DFT results

Ba2IrHgN in P4/mmm, #123
functional: DFT-HSE06
computed E_gap: 0.00 eV

Eu2PBr in R-3m, #166, +2% uniaxial strain parallel to [11-20]
functional: DFT-PBEsol
mean atomic volume: 26.8 Å^3/atom
experiment: unstrained Eu2PBr (R-3m): volume 30.39 Å³/atom (diffraction)